Calculated properties

Task: estimate the rev-vdW-DF2 result for a free-standing 2D crystal of PbBi2Te4 (space group R3m, no. 160) (2L).
Answer: calculated electronic band gap 0.00 eV
In the lab, bulk PbBi2Te4 (phase not stated) shows a band gap of 0.2 eV (approximate).

Q: What does GGA-PBE give for an Ag dopant on a Pd site (Ag_Pd) in CaPdBr6 (space group R-3, no. 148) (1 in every 4 substituted)?
A: The cell length a is 6.716 Å, the c-axis length is 18.65 Å, the mean dopant–neighbour distance over the 6 closest atoms is 2.645 Å and the ΔV/V (per-atom volumes) is 0.992 %.

Task: estimate the GGA-PBEsol result for Ti2NiPtSi2 (space group P-4m2, no. 115) (remark: doubtful).
Answer: hole effective mass (harmonic mean over directions) 0.881 m_e

Task: estimate the r²SCAN result for hexagonal-diamond Ge (space group P63/mmc).
Answer: cell length a 3.996 Å, c-axis length 6.600 Å, mass per unit volume 5.284 g/cm^3, mean nearest-neighbour distance 2.452 Å and shortest distance between non-H atoms 2.452 Å
In experiments on Ge (P63/mmc), a = 3.986, c = 6.577 Å (nanostructure, synchrotron X-ray diffraction). In experiments on Ge (cubic, Fd-3m), the density is 5.323 g/cm³ (298 K).

Task: estimate the LDA result for the (0001) surface of rhombohedral Bi (space group R-3m) (19.2 Å film).
Answer: specific surface energy 0.37 J m⁻²
Measurements on Bi (phase not stated) find a mean surface energy of 0.5 J/m² (513 K).

Q: What does LAK give for sulfur (space group Pm-3m, no. 221)?
A: The mean atomic volume is 17.6 Å3/atom.
When S (Fddd) is measured, the volume is 25.76 Å³/atom (298 K, diffraction).

Task: estimate the AM05 result for Si substituting for C in TaNbC2 (space group R-3m) (1 in 14).
Answer: D(E) averaged from about 0.4 eV below to about 0.4 eV above E_F 0.338 states/eV per atom

Task: estimate the PBE+D3(BJ) result for a Bi dopant on a Te site (Bi_Te) (site 3 of 3) in MoTaSTe3 (space group P3m1, no. 156) (16.7% Bi doping) (remark: doubtful).
Answer: D(E) averaged from about 0.4 eV below to about 0.4 eV above E_F 0.620 states/eV per atom

Q: What does r²SCAN give for GaInO3 (space group Cm, no. 8) (remark: doubtful: it includes the strain energy of another functional's geometry)?
A: The E_form is -1.84 eV atom⁻¹.

Task: estimate the GGA-PBE result for manganese disulfide (001) (space group Pa-3, no. 205) (film thickness 11.0 Å).
Answer: workfunction 4.88 eV

Task: estimate the MACE-MPA-0+D3(BJ) (machine-learned potential) result for a free-standing 2D crystal of HfSn3S8 (space group P-3m1, no. 164) (1L nanosheet).
Answer: energy of cleavage 0.41 J m⁻²

Q: What does GGA-PBE give for tetragonal tungsten trioxide (100) (space group P4/ncc, no. 130) (film thickness 10.7 Å)?
A: The valence band maximum below the vacuum level is 8.61 eV.

Q: What does WC give for a slab model of the (110) surface of yttrium disilicate (thickness ≈ 11 Å, Se substituted for the outermost O)?
A: The valence band maximum below the vacuum level is 6.46 eV.

Q: What does r²SCAN give for a (001) film of Pt (about 10 Å thick, with Rh for the outermost Pt)?
A: The D(E) averaged from about 0.2 eV below to about 0.2 eV above E_F is 1.952 states/eV per atom.

Q: What does PET-MAD-S 1.6 (machine-learned potential) give for PbCdSSe (11-20) (space group R3m, no. 160) (film thickness 8.1 Å)?
A: The specific surface energy is 0.32 J m⁻².

Q: What does r²SCAN give for B1 zinc oxide?
A: The mean atomic volume is 9.8 Å3/atom.
When ZnO (P63mc) is measured, the volume is 11.90 Å³/atom (298 K, diffraction).

Task: estimate the GGA-PBEsol result for a neutral H interstitial defect (H_i) in zinc germanium nitride (space group P3m1, no. 156) (supercell of 36 atoms).
Answer: maximum atomic displacement in the host lattice 0.237 Å

Q: What does GGA-PBE give for a Si dopant on a Sc site (Si_Sc) in a sheet of ScTeCl (+1% in-plane biaxial strain, 14.3% Si doping) (remark: doubtful)?
A: The conduction band minimum below the vacuum level is 4.23 eV.

Task: estimate the GGA-PBE result for a free-standing 2D crystal of Sn3S3TeSe2 (remark: doubtful).
Answer: conduction band minimum below the vacuum level 5.56 eV

Q: What does LAK give for h-magnesium oxide (11-20) (film thickness 5.2 Å) (remark: doubtful: it includes the strain energy of another functional's geometry)?
A: The specific surface energy is 1.38 J m⁻².
As measured, MgO (Fm-3m) has a mean surface energy of 1 J/m² (298 K, in vacuum).

Task: estimate the HSE06@PBE result for MgCd2PAs (11-20) (space group P3m1, no. 156) (film thickness 8.4 Å).
Answer: conduction band minimum below the vacuum level 4.10 eV

Task: estimate the GGA-PBE result for Si2GeN4 (space group I-42d).
Answer: static relative permittivity 10.1

Q: What does SevenNet-l3i5 (machine-learned potential) give for HfZrTi2N4 (space group I4/mmm, no. 139)?
A: The elastic tensor component C44 is 110.0 GPa.

Task: estimate the r²SCAN result for a free-standing 2D crystal of Cr2SbBr2I (space group Pmm2, no. 25) (1L nanosheet).
Answer: spin polarisation of the electronic states near the Fermi level 85.78 % and highest spin moment of any atom 3.682 μ_B

Q: What does GGA-PBE give for a free-standing 2D crystal of Hf4Zr2Se11S (remark: doubtful: it includes the strain energy of another functional's geometry)?
A: The mixing enthalpy ΔH_mix with respect to Hf2ZrS6 and Hf2ZrSe6 in the same 2D structure is -0.514 meV per atom.

Task: estimate the LDA result for CdHgZnTe3 (010) (space group Imm2, no. 44) (film thickness 9.2 Å).
Answer: conduction band minimum below the vacuum level 4.39 eV

Q: What does GGA-PBE give for the (110) surface of sylvite (potassium chloride) (film thickness 13.5 Å)?
A: The valence band maximum below the vacuum level is 5.81 eV.
When KCl (Fm-3m) is measured, the ionisation energy is 8.6 eV (slow-electron absorption).

Task: estimate the GGA-PBEsol result for the (11-20) surface of CuPt-ordered In2AsSb (space group R3m) (6.7 Å film).
Answer: valence band maximum below the vacuum level 4.75 eV

Q: What does GGA-PBE give for MgZnO2 (space group R3m, no. 160)?
A: The cell length a is 3.268 Å, the c-axis length is 31.91 Å, the mass per unit volume is 4.108 g/cm^3, the mean nearest-neighbour distance is 1.995 Å and the min. internuclear distance is 1.986 Å.

Task: estimate the LDA result for Cu substituting for Co in PtCoO2 (space group R-3m) (14.3% Cu).
Answer: D(E) averaged from about 0.4 eV below to about 0.4 eV above E_F 0.465 states/eV per atom, spin polarisation of the electronic states near the Fermi level -9.79 %, net magnetic moment of the simulation cell (spin only) 1.599 μ_B and highest spin moment of any atom 0.557 μ_B

Task: estimate the LDA result for iron diantimonide (space group Pnnm, no. 58).
Answer: D(E) averaged from about 0.2 eV below to about 0.2 eV above E_F 0.898 states/eV per atom, spin polarisation of the electronic states near the Fermi level -74.31 % and highest spin moment of any atom 1.271 μ_B

Q: What does PBE0@PBE give for a free-standing 2D crystal of BiSbSeTe2 (space group R3m, no. 160) (2L) (remark: doubtful)?
A: The valence band maximum below the vacuum level is 5.28 eV.